InGa5Al2N8 (I-4m2), +0.5% biaxial strain in the (001) plane; DFT-PBEsol; calculated bandgap energy 1.67 eV
SrPbTi2O6 (P4/mmm), +0.75% biaxial strain in the (001) plane; DFT-r2SCAN; average volume per atom 12.2 Å³/atom
ScPb2TaO6 (Pmm2); MACE-MPA-0 (machine-learned potential); average volume per atom 14.2 Å³/atom
GeSi$_{5}$N$_{8}$ (I-4); PET-OMat-S+D3(BJ) (machine-learned potential); E$_{form}$ -1.03 eV per atom
LuCu$_{5}$ (F-43m), +2% isotropic strain within the (001) plane; DFT-PBE; N(E) within ~0.2 eV of E$_{F}$ 0.520 states/eV per atom
wurtzite AlSb (P6$_{3}$mc), -0.5% isotropic strain within the (11-20) plane; DFT-PBE; calculated bandgap energy 0.97 eV; vs measured: unstrained AlSb (F-43m): band gap 1.58 eV (indirect)
SrO (P6$_{3}$/mmc), initial structure: wurtzite; MACE-MPA-0 (machine-learned potential); E − E$_{rocksalt}$ 47.06 meV atom⁻¹
α-Ga$_{2}$O$_{3}$ (R-3c), uniaxially strained by +2% along [0001], zero transverse strain; DFT-r2SCAN; m$_{h}$* (harmonic average over directions) 1.320 m_0; E$_{strained}$ − E$_{unstrained}$ 4.294 meV atom⁻¹; uniaxial stress σ (positive in tension) 7.233 GPa
Au$_{4}$Ga$_{7}$Al (Amm2); PET-OMat-S (machine-learned potential); average volume per atom 19.6 Å³/atom
TaNb$_{2}$W$_{4}$Al (P4/mmm), +2.4% isotropic strain within the (110) plane; SCAN; N(E) within ~0.2 eV of E$_{F}$ 0.873 states/eV per atom
MgIn$_{3}$ (Pm-3m); DFT-r2SCAN; average volume per atom 24.3 Å³/atom
HfTiZr2O8 (P-42m), +3% uniaxial strain along [001]; DFT-r2SCAN; calculated bandgap energy 3.67 eV
Ba$_{2}$VNiO$_{6}$ (P4/mmm); PET-OMat-S (machine-learned potential); lowest zone-center optical phonon frequency (negative if imaginary) -390.5 cm⁻¹
Lu$_{2}$GaAlO$_{6}$ (C2/m); DFT (LDA); lowest zone-center optical phonon frequency (negative if imaginary) -134.5 cm⁻¹
TiIn3O6 (R3); PW91; N(E) within ~0.2 eV of E$_{F}$ 0.352 states/eV per atom; DOS spin polarization near E$_{F}$ 20.51 %; maximum local spin moment 0.145 μ_B
MgZnTe$_{2}$O$_{8}$ (P2); DFT-PBE; crystal density 5.655 g/cm³; mean NN distance 1.943 Å; lattice constant a 4.764 Å; lattice parameter b 5.713 Å; lattice parameter c 5.114 Å; β angle of the conventional unit cell 93.96 °
CoNi$_{3}$ (R-3m), uniaxially strained by -1.5% along [0001]; DFT-r2SCAN; N(E) within ~0.2 eV of E$_{F}$ 1.063 states/eV per atom; average electron speed at the Fermi level 3.424 10⁵ m/s; DOS spin polarization near E$_{F}$ -74.24 %; maximum local spin moment 1.882 μ_B; vs measured: unstrained CoNi3 (Fm-3m): ordered moment 1.9 μB (for Co, neutron diffraction)
KSbSe$_{2}$ (P2/c), uniaxially strained by +1.5% along [001]; DFT-PBE; average volume per atom 34.9 Å³/atom; vs measured: unstrained KSbSe2 (P-1): volume 30.48 Å³/atom (diffraction)
WGeSi (Amm2), uniaxially strained by +2% along [010]; DFT-r2SCAN; E$_{strained}$ − E$_{unstrained}$ 6.891 meV atom⁻¹; uniaxial stress σ (positive in tension) 7.883 GPa
Zn$_{4}$SnGeSi$_{2}$N$_{8}$ (P1), uniaxially strained by -3% along [100], zero transverse strain; DFT (LDA); calculated bandgap energy 2.26 eV
NbWS4 (P-6m2), +2.25% shear strain between [1-100] and [11-20]; GFN1-xTB (tight binding); N(E) within ~0.2 eV of E$_{F}$ 0.737 states/eV per atom; E$_{strained}$ − E$_{unstrained}$ 1.469 meV atom⁻¹; τ$_{shear}$ 1.277 GPa
MoReS$_{3}$Se (P3m1), uniaxially strained by -3% along [1-100]; PBE+D3(BJ); calculated bandgap energy 0.00 eV
CdSnP$_{2}$ (R3m), uniaxially strained by -2.4% along [1-100], zero transverse strain; PBE+D3(BJ); N(E) within ~0.2 eV of E$_{F}$ 0.120 states/eV per atom
Si3C (P-4m2), +3.6% biaxial strain in the (001) plane; DFT-r2SCAN; average volume per atom 15.4 Å³/atom